formula & symmetry & case & functional & remark & result & observed \\
\hline
CdAlInS4 & I-4 & - & PET-OMat-S (machine-learned potential) & - & formation energy -0.71 eV/atom & - \\
ZrV4Hf & F-43m & - & r2SCAN & - & density 8.054 g/cm³; mean distance to the nearest neighbour 2.733 Å; lattice constant a 7.309 Å; mean distance from the Hf site to its 16 nearest neighbours 3.064 Å & - \\
AlCrSe$_3$ & No. 36 & - & rVV10 & without LO-TO splitting & highest zone-center phonon 389 cm-1 & - \\
Pd$_3$Pt$_2$ & No. 139 & (110)-plane biaxial strain: +1.5% & SevenNet-l3i5 (machine-learned potential) & - & lowest optical phonon at the zone centre (negative if imaginary) 54.49 cm⁻¹ & - \\
AlCu & No. 191 & [1$\bar{1}$00] axis strained by +2.4%, remaining dimensions unchanged & PBEsol & without LO-TO splitting & highest zone-center phonon 352 cm-1 & - \\
Li$_2$O$_3$Pt & No. 12 & at a pressure of 10 GPa & HSEsol & - & calculated band gap 3.84 eV & Li2O3Pt (C2/m) at ambient pressure: band gap = 2.3 eV (UV-visible reflectance) \\
GaIn$_3$N$_5$Y & No. 160 & - & r2SCAN & - & electron effective mass 0.11 m_e & - \\
CsNaO$_3$Ti & No. 63 & - & PBEsol & - & volume 15.6 Å³/atom & - \\
GaMnRh$_2$ & No. 225 & +1.5% uniaxial deformation along [001] & r2SCAN & - & volume 13.7 Å³/atom & - \\
Rb4ClBr3 & Pm-3m & +1.2% uniaxial strain along [110] & HSE06 & - & calculated band gap 5.50 eV & - \\
Br$_2$Se$_2$Zr & No. 12 & -3.6% (001) biaxial strain, out-of-plane dimension fixed & r2SCAN+rVV10 & - & calculated band gap 1.47 eV & - \\
C$_4$Si$_3$Ti & No. 156 & at a pressure of 7.5 GPa & r2SCAN & - & volume 10.6 Å³/atom & - \\
Ca$_2$GeSnTe$_4$ & No. 10 & - & GW (G₀W₀@HSE06) & - & calculated smallest direct gap 1.764 eV & - \\
CdP$_3$SbSn$_2$Zn & No. 1 & at a pressure of 8 GPa & HSE06 & - & calculated band gap 1.25 eV & - \\
Mg3Ir2RhGa3 & P-62m & - & HSE12s+SOC & - & calculated band gap 0.00 eV & - \\
CdCuO$_4$V & No. 8 & - & PBEsol & doubtful & volume 11.2 Å³/atom & CdCuO4V (Cmcm): volume = 12.72 Å³/atom (diffraction) \\